Calculated properties

KNaMg2Si4O10F2 in C2/m by SevenNet-l3i5 (machine-learned potential) => atomic volume 12.7 Å3/atom [observed: volume 12.02 Å³/atom (diffraction)]
CdMoN2 in P63/mmc by r²SCAN => lattice parameter a 2.971 Å, length of lattice vector c 11.78 Å, density ρ 8.720 g cm⁻³, average nearest-neighbor distance ⟨d_NN⟩ 2.194 Å
Co2AgAl in P3m1, +1% uniaxial strain along [1-100] by EAM (force field) => lowest zone-centre optic mode frequency (negative when imaginary) 71.11 cm^-1
Ta2Nb4Mo5W in Cm by SevenNet-l3i5 (machine-learned potential) => K_0 225 GPa